Pd4Ga3Ge (space group R3) by HISS -> density of states within about 0.4 eV of the Fermi level 0.180 states/eV per atom
Nb2W2S5Se3 (space group P1), Sb atom occupying a Se lattice site (Sb_Se) (site 3 of 3), 1 in every 6 substituted by vdW-DF -> density of states within about 0.4 eV of the Fermi level 0.574 states/eV per atom
ZrPdIn5 (space group P4/mmm), neutral In interstitial (In_i), cell size N_atoms = 28 by DFT-LDA -> density of states within about 0.4 eV of the Fermi level 0.511 states/eV per atom
In2GaAsSb2 (space group P-4m2), neutral antisite Ga on the In sublattice (Ga_In) (site 1 of 2), cell size N_atoms = 24 by CAM-B3LYP+SOC -> computed widest gap near the Fermi level 1.787 eV, computed gap between filled and empty levels 1.787 eV
rock-salt yttrium monoselenide (space group Fm-3m), neutral Y interstitial (Y_i), cell size N_atoms = 32 by DFT-LDA -> density of states within about 0.4 eV of the Fermi level 0.502 states/eV per atom
Rb2In3 (space group I4/mmm) by HSE06 hybrid DFT -> lattice constant a 6.932 Å, lattice constant c 16.08 Å, density 4.430 g/cm³, mean distance to the nearest neighbour 3.235 Å, mean distance from In to its 4 nearest neighbours 2.995 Å [experiment: a = 6.873 Å (X-ray diffraction)]
La2AgGa10 (space group C2/m) by r2SCAN+D3(BJ)+SOC (remark: doubtful: it includes the strain energy of another functional's geometry) -> energy of formation -0.5 eV per atom
La3YGa4 (space group P4/mmm), neutral Ga-on-La antisite (8-fold site), 32-atom cell by r2SCAN meta-GGA -> mean outward shift of the defect site's first shell of neighbours -0.332 Å, largest shift of a host atom 0.332 Å
ordered Zr0.5Ti0.5Pd7 (space group P4/mmm), neutral Pd vacancy (V_Pd) (site 4 of 5), cell size N_atoms = 32 by DFT (PBEsol) -> density of states within about 0.4 eV of the Fermi level 0.944 states/eV per atom
Ba2Sr6Mg (space group Immm) by PET-MAD-S 1.6 (machine-learned potential) -> volume 53 Å³ per atom
chalcopyrite silver gallium selenide (space group I-42d), Nb atom occupying a Ga lattice site (Nb_Ga), 1 in every 8 substituted by HSE06 hybrid DFT -> computed gap between filled and empty levels 0.617 eV, net spin moment of the cell 2 μB, largest spin moment on one atom 1.354 μB
BaInP (100) surface (space group P4/nmm), film 11.3 angstroms in thickness by HSEsol+SOC (remark: doubtful: it includes the strain energy of another functional's geometry) -> surface energy 0.6 J/m²